{"compound": "Cr5O4F8", "space_group": "Cm", "method": "r2SCAN+U", "theoretical VBM–CBM gap [eV]": 0.00}
{"compound": "BaAl2S4", "space_group": "P4/nbm, tetragonal", "method": "r²SCAN", "theoretical VBM–CBM gap [eV]": 4.34, "experimental value": "BaAl2S4 (cubic, Pa-3): band gap = 4.1 eV"}
{"compound": "NiBr2", "space_group": "I41/amd, tetragonal", "method": "r2SCAN+rVV10", "theoretical VBM–CBM gap [eV]": 1.54, "experimental value": "NiBr2 (R-3m): band gap = 3.5 eV (single crystal, 100 K, photoconductivity)"}
{"compound": "LaEuCo2O6", "space_group": "Pmn21, orthorhombic", "method": "r²SCAN", "theoretical VBM–CBM gap [eV]": 0.13}
{"compound": "Sr2CoH5", "space_group": "I4mm, tetragonal", "method": "DD-r2SCANH with spin-orbit coupling", "theoretical VBM–CBM gap [eV]": 1.01}
{"compound": "Na2PdS2", "space_group": "Cmc21, orthorhombic", "method": "HSE", "theoretical VBM–CBM gap [eV]": 2.02}
{"compound": "Ca4CoO5", "space_group": "R-3m, rhombohedral", "method": "r2SCAN+U", "theoretical VBM–CBM gap [eV]": 3.19}
{"compound": "In2W3O12", "space_group": "P2/c, monoclinic", "method": "DD-r2SCANH with spin-orbit coupling", "theoretical VBM–CBM gap [eV]": 5.22}
{"compound": "HfOSe", "space_group": "P4/nmm, tetragonal", "method": "r²SCAN", "theoretical VBM–CBM gap [eV]": 2.02}
{"compound": "CuMnF6", "space_group": "I4/mmm", "method": "HSE", "theoretical VBM–CBM gap [eV]": 2.97}
{"compound": "Na5LiO3", "space_group": "Cm, monoclinic", "method": "GGA-PBE", "theoretical VBM–CBM gap [eV]": 2.03}
{"compound": "LiMnP", "space_group": "P4222, tetragonal", "method": "HSE", "theoretical VBM–CBM gap [eV]": 1.67}
{"compound": "PdPt2I6", "space_group": "P-1", "method": "r2SCAN+rVV10", "theoretical VBM–CBM gap [eV]": 0.75}
{"compound": "MnCrF6", "space_group": "I4/mmm", "method": "r²SCAN", "theoretical VBM–CBM gap [eV]": 0.54}
{"compound": "Lu3SeSF5", "space_group": "R3m, rhombohedral", "method": "HSE", "theoretical VBM–CBM gap [eV]": 3.01}
{"compound": "CaBr2F8", "space_group": "P4/mcc", "method": "BEEF-vdW", "theoretical VBM–CBM gap [eV]": 2.99}
{"compound": "Y2ScTl3", "space_group": "P-3m1, trigonal", "method": "r²SCAN", "theoretical VBM–CBM gap [eV]": 0.00}
{"compound": "KAlF4", "space_group": "P4/mbm, tetragonal", "method": "HSE", "theoretical VBM–CBM gap [eV]": 9.54}
{"compound": "Cu2MoSe4", "space_group": "I-42m, tetragonal", "method": "an optimally tuned hybrid with spin-orbit coupling", "theoretical VBM–CBM gap [eV]": 1.63}
{"compound": "LiErO2", "space_group": "I41/amd", "method": "HSE", "remark": "4f levels left out", "theoretical VBM–CBM gap [eV]": 6.01}
{"compound": "RbBH4", "space_group": "Fm-3m", "method": "r2SCAN+rVV10", "theoretical VBM–CBM gap [eV]": 6.01}
{"compound": "CdP2", "space_group": "Pna21, orthorhombic", "method": "r²SCAN", "theoretical VBM–CBM gap [eV]": 1.63, "experimental value": "CdP2 (phase not stated): band gap = 2.02 eV"}
{"compound": "Hf3TaFe8", "space_group": "P3m1, trigonal", "method": "r²SCAN", "theoretical VBM–CBM gap [eV]": 0.00}
{"compound": "PbSe", "space_group": "I41/amd, tetragonal", "method": "HSE", "theoretical VBM–CBM gap [eV]": 1.34, "experimental value": "PbSe (Fm-3m): band gap = 0.27 eV (powder, diffuse reflectance)"}
{"compound": "YPd2", "space_group": "Fd-3m, cubic", "method": "r²SCAN", "theoretical VBM–CBM gap [eV]": 0.00}
{"compound": "In4SbAs3", "space_group": "I-42m, tetragonal", "method": "HSE", "theoretical VBM–CBM gap [eV]": 0.32}
{"compound": "Ag2ZrS3", "space_group": "C2/m", "method": "HSEsol", "theoretical VBM–CBM gap [eV]": 1.59}
{"compound": "Ta2Ni3", "space_group": "P4/mmm, tetragonal", "method": "r²SCAN", "theoretical VBM–CBM gap [eV]": 0.00}
{"compound": "Tl4TeO5", "space_group": "P-1, triclinic", "method": "HSE", "theoretical VBM–CBM gap [eV]": 2.36}
{"compound": "Th2ONTe2", "space_group": "Immm, orthorhombic", "method": "r2SCAN+rVV10", "theoretical VBM–CBM gap [eV]": 0.22}
{"compound": "TlSb", "space_group": "Pm-3m, cubic", "method": "r2SCAN+rVV10", "theoretical VBM–CBM gap [eV]": 0.00}
{"compound": "Ti3Fe17", "space_group": "I4/mcm, tetragonal", "method": "r²SCAN", "theoretical VBM–CBM gap [eV]": 0.00}